DFT results

r2SCAN+D3(BJ) gives dehydroxylated pyrophyllite (Al2Si4O11) [P-1] (+2.25% biaxial strain in the (001) plane) a cell volume per atom of 13.3 Å³/atom. In the lab, unstrained Al2Si4O11 (P-1) shows a volume of 13.06 Å³/atom (diffraction).
DFT-PBEsol predicts that cubic CdPd3 [Pm-3m] has a density of states within about 0.2 eV of the Fermi energy of 0.948 states/eV per atom.
DFT-PBEsol gives trigonal Al8Zr3La [P3m1] a density of states within about 0.4 eV of the Fermi energy of 0.437 states/eV per atom, a Hill-averaged shear modulus GH of 74.76 GPa, a polycrystalline Young's modulus (Hill) of 179.5 GPa, a single-crystal elastic constant C11 of 212.2 GPa, a single-crystal elastic constant C12 of 50.28 GPa and a single-crystal elastic constant C13 of 55.80 GPa.
DFT (r2SCAN) gives orthorhombic Al3Ga3P4As2 [Pmm2] (remark: doubtful) an electron effective mass m* of 0.35 mₑ.
DFT-PBEsol gives Pb2SnS3 [Imm2] a calculated electronic band gap of 0.00 eV.
r2SCAN+D3(BJ) gives LiHgBr3 [C2/m] (-0.5% biaxial strain in the (001) plane) a calculated electronic band gap of 2.29 eV.
r2SCAN+SOC gives tetragonal Zn2AuRu [P4/mmm] a cell volume per atom of 14.2 Å³/atom.
DFT-PBEsol predicts that rhombohedral Pb3GeSi10 [R3m] (on the lattice of Sn3GeSi10) has a density of states within about 0.4 eV of the Fermi energy of 0.158 states/eV per atom.
hybrid DFT (HSE06) predicts that trigonal CuAu2Pt3 [P-3m1] (remark: without LO-TO splitting) has an ω_max(Γ) of 231 1/cm.
hybrid DFT (HSE06) predicts that Ta4C3O [Pm-3m] has a density of states within about 0.4 eV of the Fermi energy of 0.307 states/eV per atom.
hybrid DFT (HSE06) predicts that tetragonal Al2Ga2In3P7 [I-4m2] (on the lattice of In3Ga2Al2As7) has a calculated minimum direct band gap of 1.448 eV.
hybrid DFT (HSE06) gives CaRuO4 [I41/a] (+1% biaxial strain in the (001) plane, other dimensions held) a mean distance to the closest neighbouring atom of 1.883 Å, a shortest bond length from O to its first coordination sphere of 1.762 Å and a longest O bond length in the first coordination shell of 1.762 Å.
hybrid DFT (HSE06) gives h-BN-type magnesium monoxide (at 2 GPa) a calculated minimum direct band gap of 5.152 eV. As measured, MgO (Fm-3m) at ambient pressure has a band gap of 7.7 eV (direct, optical).
r2SCAN-L predicts that Ta2WAl9 [Fmmm] has a calculated electronic band gap of 0.00 eV.
hybrid DFT (HSE06) gives Mo3W [Pm-3n] a density of states within about 0.2 eV of the Fermi energy of 0.460 states/eV per atom.
DFT-PBEsol gives Rb4PI [R-3m] (remark: without LO-TO splitting) an ω_max(Γ) of 191 1/cm.